| crystal | space group | case | functional | remark | result | experiment |
|---|---|---|---|---|---|---|
| LiMgAs | F-43m | - | DFT-r2SCAN | - | formation enthalpy -0.9 eV atom⁻¹ | - |
| SnPtS2Te2 | P2/m | -2.4% axial strain in the [100] direction | r²SCAN+rVV10+SOC | - | mean atomic volume 25 Å³/atom | - |
| B2 PdCu | - | - | DFT-HSE06 | without LO-TO splitting | ω_max(Γ) 208 cm⁻¹ | - |
| KMg2BO3Cl2 | R32 | - | DFT-PBEsol | - | theoretical bandgap 4.7 eV | - |
| Ca3SiO5 | P-43m | - | r²SCAN+rVV10 | - | me* 0.45 m₀ | - |
| CaPtSiGe2 | I4mm | - | DFT-PBEsol | - | DOS within ~0.2 eV of EF 0.320 states/eV per atom | - |
| AlB2-type zirconium diboride | - | - | SCAN | - | mean atomic volume 10 Å³/atom | volume = 10.18 Å³/atom (diffraction) |
| FeRh2In | P4/mmm | at 3 GPa | DFT-r2SCAN | - | mean atomic volume 15 Å³/atom | - |
| Zn3Al | P63/mmc | - | PET-OMat-S (machine-learned potential) | without LO-TO splitting | ω_max(Γ) 268 cm⁻¹ | - |
| CaFe2Si2 | I4/mmm | - | HSE12 | - | theoretical bandgap 0.0 eV | - |
| ordered CdSe0.2Te0.8 | R3m | - | DFT-PBEsol | without LO-TO splitting | ω_max(Γ) 182 cm⁻¹ | - |
| ordered InP0.2As0.8 | I-4m2 | biaxially strained by +2.4% in the (001) plane | GFN1-xTB (tight binding) | without LO-TO splitting | ω_max(Γ) 320 cm⁻¹ | - |
| Ag2PbBr4 | C2/m | - | GFN1-xTB (tight binding) | doubtful: it relaxed to a cell whose proportions differ from the given one's by over 8% | shear sound speed (polycrystalline) 1.205 km/s; Debye temperature from elastic constants 129.9 K | - |
| ZrMoN2 | P-6 | - | DFT-r2SCAN | doubtful | phonon contribution to the basal-plane electrical resistivity at 300 K 41.14 micro-ohm cm; 300 K lattice-scattering resistivity along c 65.53 micro-ohm cm; λep 0.396; mean free path of electrons at 300 K 8.981 nm | - |
| gamma′-TiNi3 | - | - | PET-OMat-S (machine-learned potential) | - | isotropic shear modulus μ (Hill approximation) 92.43 GPa; E_VRH 239.3 GPa; elastic stiffness constant C11 277.6 GPa; elastic stiffness constant C12 151.9 GPa; elastic stiffness constant C44 119.7 GPa; polycrystalline Poisson's ratio ν (Hill average) 0.294 | - |
| L10 ZnPt | P4/mmm | - | DFT-PBEsol | - | theoretical bandgap 0.0 eV | - |